G0W0 from PBE predicts that orthorhombic LiGaS2 (using the r²SCAN-relaxed structure) has a computed VBM–CBM gap of 4.6 eV. Experiment gives it a band gap of 4.15 eV. PBE0 predicts that CdCl2-type MnCl2 has a computed VBM–CBM gap of 6.0 eV. r2SCAN0 gives half-Heusler HfPdSn a computed VBM–CBM gap of 1.3 eV. optB86b-vdW predicts that Li2ZrF6 (space group No. 162) has a computed VBM–CBM gap of 6.8 eV. G0W0 from r2SCAN predicts that 1T-ZrS2 (space group P-3m1) (on the r2SCAN+rVV10 structure) has a computed VBM–CBM gap of 1.9 eV. In experiments on ZrS2 (P-3m1), the band gap is 1.82 eV. OFR2 gives δ-MoN (space group No. 186) a computed VBM–CBM gap of 0.0 eV. Experimentally, it has a band gap of 0 eV (a metal, no gap). PBE0 predicts that NaLuS2 (space group R-3m) (on the r2SCAN structure) has a computed VBM–CBM gap of 4.0 eV. HSE gives KFeO2 (space group Pbca) a computed VBM–CBM gap of 4.8 eV. LC-ωPBE predicts that carlinite (Tl2S) (r2SCAN+rVV10 optimized structure) has a computed VBM–CBM gap of 5.0 eV. Experimentally, Tl2S (R3) has a band gap of 1.12 eV (anti-CdI2-type superstructure, optical absorption). MS2 predicts that double perovskite La2MgTiO6 has a computed VBM–CBM gap of 3.6 eV. r2SCANh gives ottemannite Sn2S3 (space group Pnma) a computed VBM–CBM gap of 1.6 eV. In experiments on it, the band gap is 1.1 eV (single crystal, XPS and inverse photoemission). B3LYP gives antifluorite K2O (space group No. 225) a computed VBM–CBM gap of 3.4 eV. r2SCAN0 gives MnPSe3 (space group No. 148) a computed VBM–CBM gap of 3.6 eV. As measured, it has an optical gap of 2.5 eV. DD-RSH-CAM with spin-orbit coupling gives Bi3(TeO6)(BO3) (space group No. 173) (using the r²SCAN-relaxed structure) a computed VBM–CBM gap of 4.4 eV. B3LYP predicts that SbTeI (space group No. 12) (remark: it relaxed far from the starting structure) has a computed VBM–CBM gap of 2.0 eV. Experimentally, SbTeI (phase not stated) has an optical gap of 1.25 eV (along c, E parallel to c). G0W0 from r2SCAN predicts that ZnB12O14(OH)10 (space group P21/c) (on the r2SCAN+rVV10 structure) has a computed VBM–CBM gap of 9.5 eV.